Crystal  Space group  System  Functional  Remark  Result  measured
Zr2NbCo6Sn3  #71  -  hybrid DFT (HSE06)  -  atomic volume 15.2 A^3/atom  -
MgHfAg4  #65  under 1.5 GPa pressure  hybrid DFT (HSE06)  -  lowest Γ-point phonon frequency excluding acoustic modes (imaginary reported as negative) 32.74 cm⁻¹  -
MgRuPdIn  #216  -  DFT (r2SCAN)  -  E_form -0.35 eV atom⁻¹  -
AuInSn2  #99  -  DFT (PBEsol)  doubtful  Fermi velocity averaged over the Fermi surface 8.651 10⁵ m/s  -
TmBi2O4Br  #123  -  hybrid DFT (HSE06)  -  atomic volume 17.2 A^3/atom  volume = 16.95 Å³/atom (diffraction)
Zr3Sc3Ru2Pd4  #139  -0.8% (110) biaxial strain  SevenNet-l3i5 (machine-learned potential)  -  atomic volume 18.1 A^3/atom  -
ordered TaAs0.5P0.5  #8  -  PET-MAD-S 1.6 (machine-learned potential)  -  highest zone-center phonon frequency of the computed cell 396.2 cm⁻¹  -
AuLaO2  #194  -  DFT (r2SCAN)  -  atomic volume 16.0 A^3/atom  -
L21 TiAu2In  -  -  DFT (PBEsol)  -  atomic volume 17.6 A^3/atom  volume = 17.38 Å³/atom (diffraction)
ordered Ga0.75Al0.25P0.5As0.5  #160  +2% (11-20) biaxial strain  BLYP  -  calculated E_gap 0.72 eV  -
KPN2  #227  -  DFT (PBEsol)  -  calculated density 3.166 g/cm³; ⟨dNN⟩ 1.979 Å; unit-cell edge length a 7.439 Å; mean K-site bond distance (CN = 20) 3.139 Å  -
wurtzite aluminum arsenide  #186  +2.4% strain along the [0001] axis, no transverse cell relaxation  DFT (r2SCAN)  -  total energy per atom referenced to zero strain 6.421 meV atom⁻¹; uniaxial stress σ (positive in tension) 3.699 GPa  -
CuAl2PSe2  #119  -  hybrid DFT (HSE06)  -  calculated Eg^dir 2.085 eV; hole conductivity effective mass (directional harmonic mean) 0.477 m0  -
γ-InSe  R3m  -  r²SCAN+D3(BJ)  -  unit-cell edge length a 4.023 Å; c lattice constant 25.31 Å; calculated density 5.442 g/cm³; ⟨dNN⟩ 2.645 Å; minimum first-shell distance around In 2.644 Å; maximum distance from In to its first-shell neighbors 2.787 Å  a = 4.002, c = 24.961 Å (gamma polytype, rhombohedral, X-ray diffraction), density = 5.53 g/cm³ (rhombohedral)
SnPb4SeTe4  #12  -  DFT (PBEsol)  -  transverse sound velocity vt of the polycrystalline aggregate 1.878 km/s; Debye temperature ΘD from the average sound velocity 195.7 K  -
ordered SrMnSn0.5Ge0.5  #74  -  optB88-vdW  not the ground state; doubtful: it includes the strain energy of another functional's geometry  mixing enthalpy with respect to P4/nmm SrMnSn and P4/nmm SrMnGe 20.81 meV atom⁻¹  -
ordered Cd0.25Hg0.25Zn0.5S  #38  -  DFT (PBEsol)  -  atomic volume 21.9 A^3/atom  -
Sb4AlNAs4  #82  +0.5% uniaxial strain parallel to [110]  DFT-LDA  -  calculated E_gap 0.00 eV  -
CuAuIn4  #123  -  DFT (PBEsol)  -  lowest Γ-point phonon frequency excluding acoustic modes (imaginary reported as negative) 67.19 cm⁻¹; phonon contribution to the basal-plane electrical resistivity at 300 K 6.626 μΩ cm; 300 K lattice-scattering resistivity along c 6.925 μΩ cm; EPC constant λ 0.331; electron MFP at 300 K 17.20 nm  -
Zr4AlN3  Pm-3m  -  MACE-MPA-0 (machine-learned potential)  -  lowest Γ-point phonon frequency excluding acoustic modes (imaginary reported as negative) 57.00 cm⁻¹  -
CoPt8  #139  -  PET-OMat-S (machine-learned potential)  -  lowest Γ-point phonon frequency excluding acoustic modes (imaginary reported as negative) 86.01 cm⁻¹  -
RbAg2H2F  #139  at the lattice parameters of RbK2H2F  DFT (PBEsol)  -  calculated E_gap 1.46 eV  -
ordered GaP0.5Sb0.5  #8  at the lattice parameters of Ga2AsSb  DFT (r2SCAN)  -  lowest Γ-point phonon frequency excluding acoustic modes (imaginary reported as negative) 55.78 cm⁻¹  -
ordered CdSiP0.5Sb0.5As  #5  -1% uniaxial strain parallel to [010]  DFT (PBEsol)  -  total energy per atom referenced to zero strain 0.457 meV atom⁻¹; uniaxial stress σ (positive in tension) -0.597 GPa  -
TiWC  #157  -  DFT (PBEsol)  -  compression modulus 275 GPa  -
ordered Ga0.4Sc0.4Al0.2N  #160  under 9 GPa pressure  PET-OMat-S (machine-learned potential)  -  atomic volume 9.8 A^3/atom  -
HfTa2VC2  Pm  -  r²SCAN-L  doubtful: it includes the strain energy of another functional's geometry  E_form -0.59 eV atom⁻¹  -
AuInSn  #131  -  DFT (PBEsol)  -  atomic volume 24.0 A^3/atom  -
ZnAl2SnO6  #146  -  r²SCAN+D3(BJ)-ATM  -  hole conductivity effective mass (directional harmonic mean) 2.005 m0  -
ScPdP  #216  -  mBJ  -  electron effective mass 1.41 m0  -
Y2InP  R-3m  -  AM05  doubtful: the average over energy may be far from the value at the Fermi level itself, and can even change the other way  density of states N(E) averaged over approximately EF ± 0.2 eV 0.503 states/eV per atom  -
K2TiTaO6  #225  -  SevenNet-l3i5 (machine-learned potential)  -  atomic volume 12.8 A^3/atom  -